Calculated properties

Formula  Symmetry  Case  Functional  Volume [Å³/atom]  expt.
rhombohedral Hf-V-Mo compound Hf<sub>2</sub>VMo<sub>2</sub>  R-3m, rhombohedral  -  r²SCAN+SOC  17  -
L12 Mn3Ge  Pm-3m  +1% biaxial strain in the (001) plane  optB86b-vdW  12  -
hexagonal titanium palladium germanide (TiPdGe)  P-62m, hexagonal  -  HSE06  15  volume 15.52 Å³/atom (293 K, diffraction)
trigonal As1 Bi1 O6 Sr1  P312, trigonal  biaxially strained by +1.2% in the (0001) plane  r²SCAN+D3(BJ)  14  -